Calculated properties

Na2LiGa3S3Se3 (No. 157), (10-10) facet, 16.7 Å thick film
functional: DFT (PBE)
remark: doubtful: the cells may differ in a second way, such as a distortion that only some of them made, so their differences needn't come from the stated change
average distance from each atom to its closest neighbor: 2.426 Å
z_max − z_min of the slab's atomic positions: 21.05 Å
closest atom–atom distance: 2.208 Å

Pb5Se4Te (C2/m), (100) surface, 12.6 Å film
functional: HSE06@PBE
computed minimum direct band gap: 1.111 eV

InGaSSe (No. 186)
functional: PBE+D3(BJ)
lattice parameter along the a axis: 3.802 Å
cell length c: 16.15 Å
mass per unit volume: 4.856 g/cm^3
average distance from each atom to its closest neighbor: 2.512 Å
mean interlayer spacing ⟨d⟩: 8.075 Å

AgCd2AlTe4 (No. 38), Fe incorporated on the Cd sublattice (Fe_Cd) (site 2 of 2), x_Fe = 12.5%
functional: r2SCAN meta-GGA
total magnetic moment per cell: 4 μ_B
largest on-site spin moment: 3.388 μ_B

HfTi2N3 (No. 164), C incorporated on the N sublattice (C_N) (next to 6 Ti), 1 out of 12
functional: PET-MAD-S 1.6 (machine-learned potential)
substitutional energy: 1.37 eV

GeSiCSn (No. 160), neutral Ge self-interstitial (Ge_i), supercell of 28 atoms
functional: DFT (PBE)
DOS within ~0.4 eV of EF: 0.119 states/eV per atom

MoRu3 (No. 225)
functional: DFT (PBE)
net spin moment: 0.56 μB per atom

monoclinic Ga2O3, (100) facet, 6.1 Å thick film
functional: PBE+D3
E_vac − E_CBM: 5.01 eV
experiment: electron affinity 4 eV (single crystal, (100) face, photoemission spectroscopy)

HfWO4 (No. 65), (010) facet, 3.5 Å thick film
functional: DFT (PBEsol)
WF: 4.78 eV

MoCoAl10 (No. 148), Pt incorporated on the Co sublattice (Pt_Co), 1 out of 4
functional: DFT (PBE)
remark: doubtful: it includes the strain energy of another functional's geometry
substitutional energy: -0.73 eV

Mg3Zn2S5 (I4/mmm)
functional: DFT (PBEsol)
computed widest DOS gap near the Fermi level EF: 0.605 eV
computed energy gap between occupied and unoccupied states: 0.605 eV

Nb2SeS3Br4 (No. 8)
functional: optB88-vdW
remark: doubtful: it includes the strain energy of another functional's geometry
formation energy per atom: -1.10 eV/atom

Hf3SnSe2S6 (No. 12)
functional: r2SCAN+rVV10
remark: doubtful: the gap is so narrow that the bands may be crossed or inverted
computed minimum direct band gap: 0.033 eV

Li2TaNbO6 (R-3), (11-20) surface, 7.7 Å film
functional: vdW-DF-C09
remark: doubtful: it includes the strain energy of another functional's geometry
E_surf: 1.51 J/m2

SnGe3 (No. 160), (11-20) facet, H-terminated 6.4 Å slab
functional: r2SCAN+rVV10
IP: 4.82 eV

SnSi2Ge3 (No. 156), neutral interstitial O (O_i), 24-atom host supercell, chemical potentials taken from the elemental phases
functional: DFT (PBEsol)
ΔEf: -2.31 eV

Hf3Ge2 (No. 127), As incorporated on the Ge sublattice (As_Ge), 1 out of 12
functional: DFT (PBE)
remark: doubtful: it includes the strain energy of another functional's geometry
substitutional energy: -0.50 eV

β-HgS, (110) facet, 10.4 Å thick film
functional: PW91
remark: doubtful: it includes the strain energy of another functional's geometry
E_surf: 0.20 J/m2

CaZn2Ge2 (P4/nmm), (100) surface, 6.3 Å film
functional: PBE+D3(BJ)
DOS within ~0.2 eV of EF: 0.418 states/eV per atom

Cd6S3Te2Se (No. 157)
functional: PET-OMat-S (machine-learned potential)
volume: 30.0 Å3/atom

LaSbO4 (No. 60), (001) facet, 7.7 Å thick film
functional: DFT (PBEsol)
IP: 6.33 eV

CoFe, (110)-oriented slab, around 10 angstroms thick, outermost iron swapped out for hafnium
functional: DFT (PBEsol)
average distance from each atom to its closest neighbor: 2.404 Å
height difference Δz between the highest and lowest atoms: 8.799 Å
distance from a substituent to the closest unsubstituted atom of the slab: 2.489 Å

ferroelectric LiNbO3, (11-20) facet, 7.7 Å thick film
functional: optB88-vdW
remark: doubtful: it includes the strain energy of another functional's geometry
E_surf: 1.39 J/m2

ZrTiO4 (No. 4), (100) facet, 4.8 Å thick film
functional: MACE-MPA-0 (machine-learned potential)
E_surf: 0.88 J/m2

Al3GaN4 (No. 221), S incorporated on the N sublattice (S_N) (next to 6 Al), 1 out of 16
functional: DFT (PBEsol)
computed widest DOS gap near the Fermi level EF: 1.463 eV
computed energy gap between occupied and unoccupied states: 0.000 eV
experiment: Al0.75Ga0.25N (alloy, wurtzite, P63mc): band gap 5.25 eV (film, 300 K, deep-UV photoluminescence)

Ga4TeSeS2 (No. 156)
functional: r2SCAN+D4
formation energy per atom: -0.63 eV/atom

Sc3BiO4Se2 (No. 38)
functional: DFT (PBE)
mass per unit volume: 5.798 g/cm^3
average distance from each atom to its closest neighbor: 2.309 Å
lattice parameter along the a axis: 5.256 Å
b-axis length: 5.252 Å
cell length c: 11.74 Å
mean interatomic distance between bismuth and its 4 nearest neighbouring atoms: 2.346 Å

CdHgTe2 (No. 156), (11-20) facet, 6.9 Å thick film
functional: PBE+D3(BJ)
remark: doubtful: it includes the strain energy of another functional's geometry
E_surf: 0.38 J/m2

ScSi2TaO8 (No. 119), neutral Si vacancy defect (Vac_Si) (site 1 of 2), supercell of 36 atoms
functional: HSE06 hybrid DFT
computed widest DOS gap near the Fermi level EF: 3.760 eV
computed energy gap between occupied and unoccupied states: 3.760 eV

HfGeSiN4 (Cc)
functional: DFT (PBEsol)
static dielectric constant κ: 14.9

CSi3 (No. 160), (11-20) facet, 6.8 Å thick film
functional: DFT (PBE)
WF: 4.75 eV

In3GaSe3S (Pm), sheet, 2 layers
functional: PBE+D3(BJ)
average distance from each atom to its closest neighbor: 2.540 Å
height difference Δz between the highest and lowest atoms: 13.48 Å
mean interlayer spacing ⟨d⟩: 8.198 Å